DFT results

Q: What does PET-OMat-S (machine-learned potential) give for GaZnMg (space group P6$_3$/mmc)?
A: The G$_H$ is 13.74 GPa, the modulus of elasticity (Hill average) is 37.66 GPa, the stiffness matrix element C11 is 88.09 GPa, the stiffness matrix element C12 is 48.76 GPa, the stiffness matrix element C13 is 37.43 GPa and the stiffness matrix element C33 is 47.33 GPa.

Q: What does BLYP give for Pd3NiAu2 (space group P4/mmm) (no spin)?
A: The DOS near E$_F$ (about ±0.4 eV) is 1.230 states/eV per atom.

Task: estimate the GW (G0W0@PBEsol) result for NbK$_3$O$_8$ (space group I$\bar{4}$2m).
Answer: theoretical direct band gap 5.822 eV

Task: estimate the HSE06 result for Pb$_2$HfCaO$_6$ (space group F$\bar{4}$3m).
Answer: absorption edge at α = 10 μm⁻¹ 4.973 eV, reflectance R at λ = 589 nm 13.34 %, index of refraction at 589 nm 2.151, extinction coefficient at 589 nm 0.000, index of refraction at 193 nm 2.186 and extinction coefficient at 193 nm 1.215

Q: What does r2SCAN give for SnIn$_3$Ag$_8$ (space group R3m) (remark: doubtful: the k-mesh, or the interpolation on it, may be too coarse)?
A: The unit cell dimension a is 5.556 Å and the c is 27.10 Å.

Task: estimate the PET-OMat-S (machine-learned potential) result for thortveitite-type In$_2$Ge$_2$O$_7$ (space group C2/m).
Answer: average volume per atom 13.5 Å3/atom
In experiments on it, the volume is 12.54 Å³/atom (diffraction).

Task: estimate the GLLB-SC result for MgHF (space group Cmmm).
Answer: theoretical bandgap energy 8.05 eV

Task: estimate the PBEsol result for HgCa$_2$O$_2$Cl$_2$ (space group C2/m).
Answer: theoretical direct band gap 3.700 eV